Simulation summary

crystal & space group & case & experiment & theory & remark & result \\
\hline
VSe$_2$ & - & 2D form, on the lattice of NbSe2 & - & DFT-LDA & doubtful & work function 5.40 eV \\
Ru$_4$Ni$_3$ & C2/m, monoclinic & - & - & WC & doubtful: it includes the strain energy of another functional's geometry & formation energy from the elements 0.10 eV per atom \\
PbSnO3 & P4mm & on the lattice of PbTiO3 & - & DFT (PBEsol) & - & reciprocal of the direction-averaged inverse hole effective mass 0.665 m_0 \\
Cd4SSe2Te & Pmm2 & +2% uniaxial strain along [010] & - & DFT (PBEsol) & - & lattice parameter a 4.346 Å; b lattice parameter 4.430 Å; lattice constant c 11.99 Å; crystallographic density D$_x$ 5.517 g/cm³; avg. NN distance r$_{NN}$ 2.631 Å; d$_{min}$(Se–first shell) 2.641 Å \\
In$_2$Sc$_5$N$_7$ & C2/m, monoclinic & - & - & r2SCAN+rVV10 & doubtful: it includes the strain energy of another functional's geometry & formation energy from the elements -1.62 eV per atom \\
ordered Mn$_2$Ga$_{0.5}$Al$_{0.5}$B$_2$ & Cmmm, orthorhombic & +1% biaxial strain in the (010) plane & - & DFT (PBEsol) & - & V/N 9.1 Å³ per atom \\
alpha-SnSe & Pnma, orthorhombic & -1.6% biaxial strain in the (100) plane & unstrained SnSe (orthorhombic (GeS-type, Pnma)): smallest direct gap 1.07 eV (single crystal, 20 K, photoreflectance) & PW91 & - & theoretical smallest valence-to-conduction band gap at the same k-point 0.571 eV \\
Sn$_3$S$_2$Se$_4$ & R3, rhombohedral & at 2 GPa & - & PET-MAD-S 1.6+D3(BJ) (machine-learned potential) & - & V/N 23.7 Å³ per atom \\
ordered WGe$_{0.2}$Si$_{1.8}$ & Fmm2, orthorhombic & -2.4% uniaxial strain along [010], other dimensions held & - & DFT (PBE) & - & avg. NN distance r$_{NN}$ 2.581 Å; d$_{min}$(W–first shell) 2.565 Å; longest W–neighbour distance in the first coordination sphere 2.670 Å \\
Co$_{12}$WNbTa$_2$ & I4/mmm, tetragonal & +0.8% biaxial strain in the (001) plane & - & rev-vdW-DF2 & - & theoretical bandgap 0.00 eV \\
ZrCs$_2$Cl$_3$Br$_3$ & R3m, rhombohedral & at 3 GPa & - & DFT (PBEsol) & - & V/N 28.4 Å³ per atom \\
Li3Mg5 & P3m1 & - & - & DFT (PBEsol) & - & formation energy from the elements -0.02 eV per atom \\
MoHfSr$_2$N$_4$ & C2/m, monoclinic & - & - & SevenNet-l3i5 (machine-learned potential) & - & polycrystalline shear modulus in the Voigt-Reuss-Hill approximation 77.69 GPa; polycrystalline Young's modulus (Hill) 199.0 GPa \\
Sc$_2$Ge$_2$Se$_2$S$_3$ & P3m1, trigonal & +1% biaxial strain in the (0001) plane, other dimensions held & - & r2SCAN+rVV10 & - & theoretical smallest valence-to-conduction band gap at the same k-point 1.007 eV \\
PbSnCs$_2$Cl$_6$ & P4/mmm, tetragonal & +1% biaxial strain in the (001) plane & - & DFT (PBEsol) & - & E$_{strained}$ − E$_{unstrained}$ 0.954 meV per atom; average in-plane stress (σ$_{xx}$ + σ$_{yy}$)/2 (tensile > 0) 0.624 GPa \\
Nb$_2$C & P$\bar{3}$m1, trigonal & on the lattice of Sc2C & - & DFT (PBEsol) & - & average DOS within approximately ±0.2 eV of the Fermi level 0.891 states/eV per atom; mean Fermi velocity ⟨v$_F$⟩ 2.282 10⁵ m/s; elastic constant C$_{11}$ 58.28 GPa; elastic constant C$_{12}$ -113.0 GPa; elastic constant C$_{13}$ -109.5 GPa; elastic constant C$_{33}$ -93.46 GPa \\